DFT results

[r²SCAN+rVV10] WTa₃AlTe₄ in Ima2, non-spin-polarized: volume = 26.1 Å³/atom
[r²SCAN+rVV10] vacancy-ordered double perovskite Cs2HfBr6 in Fm-3m: density = 4.91 g/cm³, energy above competing phases = -103 meV/atom, cohesive energy = 3.82 eV/atom
[G0W0@r²SCAN] full-Heusler AuBa₂Sb, start: r²SCAN: least direct gap by G0W0 from r2SCAN = 1.52 eV, excess of the least direct gap over the band gap by G0W0 from r2SCAN = 0.35 eV
[r²SCAN] FeCsO₂ in Pnma: largest atomic moment = 3.47 μB, magnetisation = 0.00 T, lead of parallel spins over the best other order = -506.8 meV per magnetic atom [measured: FeCsO2 (Pbca): ordered moment 3.9 μB (for Fe, neutron powder diffraction)]